First-principles data

Compound & Symmetry & System & measured & Method & Remark & Result \\
\hline
MgZn2HgS4 & I-4 & - & - & HSE06 & - & theoretical E_gap 2.61 eV \\
SrSn3Ti4O12 & Amm2 & ε_[010] = -1%, uniaxial & - & r2SCAN & doubtful & average electron effective mass 1.33 m0 \\
Sc2InSe & R-3m & ε_[11-20] = -1.5%, uniaxial & - & r2SCAN & - & N(E) within ~0.2 eV of E_F 0.521 states/eV per atom; average Fermi velocity 4.106 10⁵ m/s; total energy per atom referenced to zero strain 1.177 meV atom⁻¹; σ (uniaxial, tension positive) -1.127 GPa \\
PdPt2Ni8 & C2/m & - & - & EAM (force field) & - & lowest ω_opt(Γ) (< 0 if imaginary) 92.16 cm-1 \\
COTe & R3m & ε_[11-20] = +2%, uniaxial & - & rVV10 & doubtful: the differences between the cells may be largely numerical noise or rounding & lowest ω_opt(Γ) (< 0 if imaginary) 77.78 cm-1 \\
Li2MoF6 & P312 & -0.5% biaxial strain in the (0001) plane & - & r2SCAN & - & theoretical E_gap 0.46 eV \\
CSe2 & P42/mnm & - & - & r2SCAN+D3(BJ) & doubtful & average electron effective mass 1.07 m0 \\
Ag4InSnSb2 & P-4m2 & - & - & r2SCAN & - & formation enthalpy 0.15 eV per atom \\
Ca4Ni4Si3Ge & R3 & +4.5% equibiaxial strain in (0001) & - & r2SCAN & - & N(E) within ~0.4 eV of E_F 0.373 states/eV per atom; total energy per atom referenced to zero strain 30.03 meV atom⁻¹; average of the two in-plane principal stresses (tension taken as positive) 5.101 GPa \\
Ba3SnO5 & P-43m & - & - & MACE-MPA-0 (machine-learned potential) & doubtful: the cell is unstable against strain in DFT & v_L (polycrystal) 3.619 km/s; aggregate shear-wave velocity V_S 0.714 km/s; θ_D from the mean sound velocity 87.55 K \\
Mn2Ni5Co & P3m1 & - & - & r2SCAN & - & volumetric mass density 8.329 g/cm^3; nearest-neighbor distance averaged over all atoms 2.484 Å; unit cell dimension a 2.575 Å; unit cell dimension c 16.05 Å; mean distance between the nickel site and the 12 closest atoms 2.531 Å \\
Pd5SnTe2 & I4/mmm & -2% biaxial strain in the (001) plane & - & LDA & - & N(E) within ~0.2 eV of E_F 0.316 states/eV per atom \\
Al5P2As2Sb & C2 & - & - & PBEsol & - & V/N 23.0 Å³ per atom \\
PuIn2 & Cmmm & (100) plane strained biaxially by +2.25%, remaining dimensions unchanged & - & HSE06 & not the ground state & theoretical E_gap 0.00 eV \\
Mn2BiSb3 & Fmm2 & - & - & r2SCAN & - & theoretical E_gap 0.00 eV \\
CuNb13O33 & C2/m & (100) plane strained biaxially by +4.5%, remaining dimensions unchanged & - & rSCAN & - & theoretical E_gap 1.04 eV \\
Na2ZnSnSe4 & I-42m & - & - & AM05 & doubtful & average electron effective mass 0.20 m0 \\
Sr2TiSnO6 & Fm-3m & - & - & PBEsol+U & - & theoretical minimum direct band gap 3.223 eV \\
D022 NbPd3 & I4/mmm & +1.5% biaxial strain in the (110) plane & unstrained NbPd3 (I4/mmm): a = 3.87, c = 7.96 Å (diffraction) & r2SCAN & - & unit cell dimension a 3.913 Å; unit cell dimension c 8.149 Å; volumetric mass density 10.98 g/cm^3; nearest-neighbor distance averaged over all atoms 2.730 Å; shortest Nb–neighbor distance in the first coordination shell 2.730 Å; longest Nb bond length in the first coordination shell 2.824 Å \\
Pb5CdSe3Te3 & P3m1 & - & - & r2SCAN & - & theoretical minimum direct band gap 0.998 eV \\
Cd7Se5Te2 & R3m & - & - & PET-OMAD-S (machine-learned potential) & - & bulk elastic modulus 47 GPa \\
IrCo3Ni & Imm2 & - & - & PBEsol & - & V/N 11.2 Å³ per atom \\
Ru3Al5 & C2/m & - & - & optPBE-vdW & - & N(E) within ~0.2 eV of E_F 0.473 states/eV per atom \\
Rh2AgGe & Fm-3m & - & - & PBEsol+SOC & - & elastic stiffness c44 20.50 GPa; Voigt-Reuss-Hill Poisson ratio ν_VRH 0.439; v_L (polycrystal) 4.667 km/s; aggregate shear-wave velocity V_S 1.541 km/s; θ_D from the mean sound velocity 215.2 K \\